Computed values

r2SCAN+rVV10 run on cesium yttrium zinc telluride CsYZnTe3 (space group Cmcm, no. 63) finished: V/N = 35.6 Å^3/atom; vs observed: volume = 35.46 Å³/atom (153 K, diffraction)